crystal & space group & system & functional & remark & result & lab value \\
\hline
CaLa$_{2}$S$_{4}$ (calcium lanthanum sulphide) & #122 & iodine dopant on a sulfur site, 1 of 16 replaced & r²SCAN+D3(BJ) & - & calculated maximum gap around the Fermi energy 2.428 eV; calculated gap between the highest occupied and lowest unoccupied levels 0.000 eV & undoped CaLa2S4 (Th3P4 type, I-43d): band gap 2.7 eV (powder) \\
AlInO$_{3}$ & #161 & neutral indium vacancy, periodic cell with 40 atoms & DFT-PBE & - & calculated maximum gap around the Fermi energy 2.127 eV; calculated gap between the highest occupied and lowest unoccupied levels 0.000 eV & - \\
Rb$_{2}$GeSe$_{3}$ & #12 & - & HSE06@PBE & - & calculated maximum gap around the Fermi energy 2.358 eV; calculated gap between the highest occupied and lowest unoccupied levels 2.358 eV & - \\
Al$_{3}$Ga$_{2}$InN$_{6}$ & #156 & zinc dopant on an aluminum site (site 1 of 3), 1 of 9 replaced & PW91 & - & calculated maximum gap around the Fermi energy 1.455 eV; calculated gap between the highest occupied and lowest unoccupied levels 0.000 eV & - \\
SC16 aluminium arsenide & - & neutral arsenic antisite on the aluminum site, periodic cell with 32 atoms & DFT-PBEsol & doubtful & calculated maximum gap around the Fermi energy 0.509 eV & undoped AlAs (F-43m): band gap 2.16 eV (298 K) \\
ordered Mg$_{0.5}$Cd$_{0.5}$S$_{0.5}$Se$_{0.5}$ & #156 & - & B3LYP & - & calculated maximum gap around the Fermi energy 3.225 eV; calculated gap between the highest occupied and lowest unoccupied levels 3.225 eV & - \\
In$_{2}$CS & #160 & neutral carbon vacancy, periodic cell with 28 atoms & DFT-PBE & - & calculated maximum gap around the Fermi energy 0.758 eV; calculated gap between the highest occupied and lowest unoccupied levels 0.000 eV & - \\
AlGa$_{2}$N$_{3}$ & #186 & neutral aluminum vacancy, periodic cell with 48 atoms & HSE06+D3(BJ) & doubtful & calculated maximum gap around the Fermi energy 1.294 eV & AlGa2N3 (alloy, P63mc): band gap 4.09 eV (film, photoluminescence peak) \\
InZnScO$_{4}$ & #74 & neutral indium vacancy, periodic cell with 28 atoms & hybrid DFT (HSE06) & - & calculated maximum gap around the Fermi energy 2.324 eV; calculated gap between the highest occupied and lowest unoccupied levels 0.181 eV; net spin magnetisation per cell 3 μ_B; maximum spin magnetic moment on a single atom 0.467 μ_B & - \\
ordered AlTe$_{0.5}$Se$_{0.5}$ & #186 & phosphorus dopant on a selenium site, 1 of 8 replaced & DFT (LDA) & doubtful: the moment doesn't fit the electron count, so bands are partly filled on this k-mesh & calculated maximum gap around the Fermi energy 0.425 eV; calculated gap between the highest occupied and lowest unoccupied levels 0.000 eV & - \\
In$_{3}$Sc$_{4}$N$_{7}$ & #12 & - & B3LYP & - & calculated maximum gap around the Fermi energy 2.931 eV; calculated gap between the highest occupied and lowest unoccupied levels 2.931 eV & - \\
calcite-type aluminium orthoborate & #167 & germanium dopant on a boron site, 1 of 8 replaced & AM05 & - & calculated maximum gap around the Fermi energy 3.430 eV; calculated gap between the highest occupied and lowest unoccupied levels 0.451 eV & - \\
BiSbTe$_{3}$ & - & lead dopant on an antimony site in a sheet, +3% in-plane biaxial strain, 25% Pb doping & hybrid DFT (HSE06) & - & calculated maximum gap around the Fermi energy 0.766 eV; calculated gap between the highest occupied and lowest unoccupied levels 0.000 eV & - \\
Si (elemental silicon) & - & - & DFT (LDA) & doubtful: the k-points may have missed a band edge, or a crossing of bands & calculated maximum gap around the Fermi energy 0.598 eV; calculated gap between the highest occupied and lowest unoccupied levels 0.598 eV & band gap 1.12 eV (adamantine, 300 K) \\
GeSi$_{2}$ & #12 & - & DFT-PBEsol & - & calculated maximum gap around the Fermi energy 0.287 eV; calculated gap between the highest occupied and lowest unoccupied levels 0.287 eV & - \\
ordered In$_{0.75}$Ga$_{0.25}$Se$_{0.75}$S$_{0.25}$ & #156 & neutral sulfur vacancy, periodic cell with 32 atoms & HSE06@PBE & - & calculated maximum gap around the Fermi energy 0.856 eV; calculated gap between the highest occupied and lowest unoccupied levels 0.856 eV & - \\